First-principles data

When Ni₄AgCuSn₂ in P4/mmm, #123 ([100] axis strained uniaxially by +1%) is calculated with PET-OMat-S (machine-learned potential), the volume per atom is 14 Å³/atom.
We ran r²SCAN+rVV10 on In₂CdF₄ in I4/mmm, #139 and found that its volume per atom is 18 Å³/atom.
When ZrTiGe2 in Pmma is calculated with DFT-PBEsol, the volume per atom is 17 Å³/atom.
We ran GFN1-xTB (tight binding) on ordered Ge₀.₂₅Si₀.₇₅ in R3m, #160 and found that its volume per atom is 23 Å³/atom.
When LiCaPbNbO₆ in F4̄3m, #216 is calculated with MACE-MPA-0 (machine-learned potential), the volume per atom is 14 Å³/atom.
We ran r²SCAN+D3(BJ) on ordered WS₀.₇₅SeTe₀.₂₅ in Cm, #8 ([010] axis strained uniaxially by -1.6%) and found that its volume per atom is 20 Å³/atom.
When Ca2ZrTiO6 in P4/mmm is calculated with rigid-ion Morse (force field), the volume per atom is 13 Å³/atom.
When YSc₂GaN₄ in I4/mmm, #139 is calculated with DFT (r2SCAN), the volume per atom is 12 Å³/atom.
When ordered Ta₀.₅Nb₀.₅N in P6̄m2, #187 ([112̄0] axis strained uniaxially by +4.5%) is calculated with DFT-PBE, the volume per atom is 11 Å³/atom.
When Fe₇CoNi₆ in P4/mmm, #123 ([001] axis strained uniaxially by -1.2%) is calculated with MEAM (force field), the volume per atom is 11 Å³/atom.
When galena (lead sulphide) ([001] axis strained uniaxially by -0.75%) is calculated with DFT-PBE, the volume per atom is 27 Å³/atom. In the lab, unstrained PbS (Fm-3m) shows a volume of 25.86 Å³/atom (120 K, diffraction).
When GaAlN2 in P3m1 is calculated with DFT-PBE, the volume per atom is 11 Å³/atom.
We ran DFT-PBEsol on ordered Sn₀.₂₅Ge₀.₅Si₀.₂₅O₂ in P2/m, #10 (-1% (001) biaxial strain) and found that its volume per atom is 10 Å³/atom.
We ran DFT-PBE on YScGaN₃ in P3m1, #156 and found that its volume per atom is 12 Å³/atom.
We ran rev-vdW-DF2 on ordered Cd₀.₅Mg₀.₅O in P4/nmm, #129 and found that its volume per atom is 14 Å³/atom.
We ran DFT-PBEsol on ordered Sn₀.₅GeSi₁.₅N₄ in Pm, #6 and found that its volume per atom is 12 Å³/atom.
We ran vdW-DF-C09 on BaPbSn₂O₆ in Amm2, #38 (-0.8% (001) biaxial strain) and found that its volume per atom is 14 Å³/atom.
When MnPdTe₂ in P3̄m1, #164 ([0001] axis strained uniaxially by -1%) is calculated with SevenNet-0 (machine-learned potential), the volume per atom is 23 Å³/atom.
We ran DFT-PBE on AgIn in R3̄m, #166 and found that its volume per atom is 22 Å³/atom.
When WSeTe in P3m1, #156 (at 2 GPa) is calculated with r²SCAN+rVV10, the volume per atom is 22 Å³/atom.
We ran PET-OMAD-S+D3(BJ) (machine-learned potential) on YScO3 in P2/m and found that its volume per atom is 12 Å³/atom.
When NaLaTi₂O₆ (sodium lanthanum titanate) in I4̄2m, #121 (+1.2% (001) biaxial strain) is calculated with DFT-PBEsol, the volume per atom is 12 Å³/atom.
When Pd₃P₂S₈ (palladium thiophosphate) in P3̄m1, #164 is calculated with PBE+D3(BJ), the volume per atom is 22 Å³/atom. As measured, Pd3P2S8 (P-3m1) has a volume of 22.54 Å³/atom (diffraction).
We ran SevenNet-0 (machine-learned potential) on Pb₃VMnO₈ in R3m, #160 and found that its volume per atom is 15 Å³/atom.
We ran MACE-MPA-0 (machine-learned potential) on Sc8YInN10 in P-1 and found that its volume per atom is 12 Å³/atom.
When Li₂BiH₅ in I4/m, #87 is calculated with SevenNet-l3i5+D3(BJ) (machine-learned potential) (remark: doubtful: it relaxed to a cell whose proportions differ from the given one's by over 8%), the volume per atom is 11 Å³/atom.
We ran DFT-PBE on LaScTa₂O₈ in C2, #5 and found that its volume per atom is 13 Å³/atom.
When Pd₅Si₆ in C2/c, #15 (at 6 GPa) is calculated with DFT-PBEsol, the volume per atom is 14 Å³/atom.
When GeBi2Te4 in R-3m (-1% biaxial strain in the (0001) plane) is calculated with DFT (LDA), the volume per atom is 31 Å³/atom. In experiments on unstrained GeBi2Te4 (R-3m), the volume is 29.61 Å³/atom (diffraction).
We ran DFT-PBEsol on Cd5S2Se2Te in I-4m2 (at 0.5 GPa) and found that its volume per atom is 28 Å³/atom.
When BiMnO₃ (bismuth manganese trioxide) in R3c, #161 is calculated with DFT-PBEsol, the volume per atom is 12 Å³/atom.
We ran DFT-PBE on Y₂TaNO₈ in Cm, #8 and found that its volume per atom is 13 Å³/atom.